First-principles data

We ran DFT (r2SCAN) on MgBeMn2Ga3AlMo3O16 in P3m1, No. 156 (temperature: 300) and found that its share of the heat-carrying phonons' scattering that is by four-phonon collisions at 300 K by the Boltzmann equation in r2SCAN is 4.0 % and its free path beyond which half of the heat is carried at 300 K by the Boltzmann equation in r2SCAN is 104.8 nm.

We ran hybrid DFT (HSE06) on TlPb6BiNiSi6O21 in P-1, No. 2 and found that its computed band gap is 4.06 eV.

When BeCl2 in P-4m2 is calculated with r2SCAN+rVV10, the formation energy is -1.68 eV per atom. Measurements on BeCl2 (α) find a formation enthalpy of -490 kJ/mol (single crystal, 298 K).

When CuBeSi3 in P3m1, No. 156 (gap: HSE06, wavelength: 365, period: 100, width: 30, height: 150) is calculated with r2SCAN, with independent particles, the film's refractive index n at 365 nm is 4.54 and the film's extinction coefficient k at 365 nm is 1.73.

When MgCoMnF6 in P42nm (temperature: 300) is calculated with Boltzmann equation in r2SCAN+U, the mean width of the phonons, as a share of their frequency, at 300 K by the Boltzmann equation in r2SCAN+U is 2.30 % and the share of the lattice thermal conductivity that is tunnelling between modes at 300 K by the Boltzmann equation in r2SCAN+U is 9.72 %.

We ran Boltzmann equation in r2SCAN on ordered Ge0.5Si0.5O2 in Cmmm, No. 65 (temperature: 300, grain: 20) and found that its mean lattice thermal conductivity at 300 K by the Boltzmann equation in r2SCAN is 52.57 W/(m K), its lattice thermal conductivity in its worst direction at 300 K by the Boltzmann equation in r2SCAN is 41.32 W/(m K), its ratio of the best direction's lattice thermal conductivity to the worst's at 300 K by the Boltzmann equation in r2SCAN is 1.66, its mean width of the phonons, as a share of their frequency, at 300 K by the Boltzmann equation in r2SCAN is 0.69 %, its share of the lattice thermal conductivity that is tunnelling between modes at 300 K by the Boltzmann equation in r2SCAN is 0.68 % and its mean lattice thermal conductivity in r2SCAN at 300 K in grains of 20 nm is 15.1 W/(m K).

When HoNbO3 in Ima2, No. 46 (temperature: 300) is calculated with Boltzmann equation in the hybrid HSE06, the mean lattice thermal conductivity at 300 K by the Boltzmann equation in HSE06 is 22.83 W/(m K), the lattice thermal conductivity in HSE06 at 300 K in the worst direction is 7.18 W/(m K), the ratio of the lattice thermal conductivity in HSE06 at 300 K in the best direction to that in the worst is 4.6, the mean width of the phonons, as a share of their frequency, in HSE06 at 300 K is 0.7 % and the share of the lattice thermal conductivity that is tunnelling between modes at 300 K by the Boltzmann equation in HSE06 is 1.65 %.

When tetragonal lanthanum carbide is calculated with DFT (r2SCAN), the shear modulus is 39 GPa and the Young's modulus is 102 GPa.

We ran DFT (r2SCAN) on RbPt2Cd3 in Cmcm, No. 63 and found that its net magnetic moment is 0.00 μB per atom.

When KHg2NbMo2Te2Se4 in Cm is calculated with DFT (r2SCAN), the formation energy is -0.68 eV per atom.

When Rb3KGa4O8 in P212121 is calculated with r2SCAN+rVV10, the density is 4.63 g/cm³, the energy above competing phases is -1 meV/atom and the cohesive energy is 4.44 eV/atom.

We ran DFT (r2SCAN) on ReAlGe in P4/nmm, No. 129 and found that its rise of the highest Raman-active line for 1% of linear compression is 17.2 cm⁻¹.

When hafnium germanate (HfGeO4) in I4_1/amd, No. 141 (temperature: 300) is calculated with DFT (r2SCAN), the lattice thermal conductivity in its best direction at 300 K by the Boltzmann equation in r2SCAN is 14.35 W/(m K), the mean lattice thermal conductivity with one isotope of each element at 300 K by the Boltzmann equation in r2SCAN is 13.04 W/(m K), the share of the heat-carrying phonons' scattering that is by four-phonon collisions at 300 K by the Boltzmann equation in r2SCAN is 4.2 %, the free path beyond which half of the heat is carried at 300 K by the Boltzmann equation in r2SCAN is 48.9 nm, the lattice thermal conductivity along a at 300 K by the Boltzmann equation in r2SCAN is 12.24 W/(m K) and the lattice thermal conductivity along b at 300 K by the Boltzmann equation in r2SCAN is 12.24 W/(m K).

We ran DFT (r2SCAN) on the (101) surface of KHg2F5 in P21/c and found that its surface energy is 0.37 J/m².

We ran hybrid DFT (HSE06) on Mg13Cr3S16 in Im-3, No. 204 and found that its computed band gap is 1.27 eV.

When the Ta6WMnFe8Sb8(331) surface in F-43m, No. 216 is calculated with DFT (r2SCAN), the surface energy is 2.00 J/m².

When BaNb3O8 in Amm2 is calculated with DFT (r2SCAN), the volume is 13.8 Å³ per atom.

When Ag8SF6 in R-3, No. 148 is calculated with DFT (r2SCAN), the volume is 15.9 Å³ per atom.

We ran r2SCAN+rVV10 on cubic barium zirconium oxide and found that its computed band gap is 3.74 eV. In experiments on it, the band gap is 5.0 eV (perovskite, powder, optical spectroscopy).

We ran DFT (r2SCAN) on ScZr2N3 in P-3m1, No. 164 (spin-orbit: if heavy) and found that its resistivity at 300 K of a square wire 8 nm wide in r2SCAN, with any correction for spin-orbit coupling is 25.5 μΩ cm.

When In2MoN4 in Fd-3m (temperature: 300, grain: 20, mass of: Mo, mass: 183.8) is calculated with Boltzmann equation in r2SCAN+rVV10, with Mo's mass set to 183.8, the mean lattice thermal conductivity at 300 K by the Boltzmann equation in r2SCAN, with one element's mass changed is 17.52 W/(m K), the lattice thermal conductivity in its best direction at 300 K by the Boltzmann equation in r2SCAN, with one element's mass changed is 17.52 W/(m K), the lattice thermal conductivity in its worst direction at 300 K by the Boltzmann equation in r2SCAN, with one element's mass changed is 17.52 W/(m K), the ratio of the best direction's lattice thermal conductivity to the worst's at 300 K by the Boltzmann equation in r2SCAN, with one element's mass changed is 1.00, the mean lattice thermal conductivity with one isotope of each element at 300 K by the Boltzmann equation in r2SCAN, with one element's mass changed is 18.15 W/(m K) and the mean width of the phonons, as a share of their frequency, at 300 K by the Boltzmann equation in r2SCAN, with one element's mass changed is 1.56 %.

We ran r2SCAN+U on LaCu2O4 in C2/m, No. 12 and found that its bulk modulus is 83 GPa.

When the Na6MgCl8(100) surface in Fm-3m, No. 225 is calculated with DFT (r2SCAN), the surface energy is 0.21 J/m².

We ran DFT (r2SCAN) on the TiNiSi(111) surface in F-43m, No. 216 (spin polarization neglected) and found that its surface energy is 2.25 J/m².